Au₃InSbBi (P2₁/m) | TM | density of states within about 0.4 eV of the Fermi level 0.426 states/eV per atom
BaCu₂Se₂ (Pnma) | HSE | calculated smallest direct gap 1.653 eV [experiment: band gap = 1.63 eV (diffuse reflectance)]
HfZrNb₂N₄ (C2/m), F dopant on a N site (next to 2 Hf, 3 Nb and 1 Zr), 12.5% F-doped | r²SCAN (remark: doubtful) | lattice constant a 10.58 Å
RuIr₃ (Pm3̄m), neutral B in an interstitial position, calculated in a cell of 32 atoms | r²SCAN+SOC | density of states within about 0.4 eV of the Fermi level 0.868 states/eV per atom
Rb₂MgSnTe₄ (I4̄2m) | SevenNet-l3i5 (machine-learned potential) | bulk modulus 16 GPa
SrHg₂InBi (C2/m) | HSE (remark: doubtful: it includes the strain energy of another functional's geometry) | formation energy -0.4 eV/atom
Ta₆W₅Mo (Immm), neutral vacant Ta site (next to 2 Mo and 6 W), calculated in a cell of 24 atoms | r²SCAN | density of states within about 0.4 eV of the Fermi level 0.807 states/eV per atom
YScN₂ (P3̄m1), neutral vacant N site (next to 3 Sc and 3 Y), calculated in a cell of 48 atoms | HSE (remark: doubtful) | net spin moment of the cell 0.500 μB | largest spin moment on one atom 0.025 μB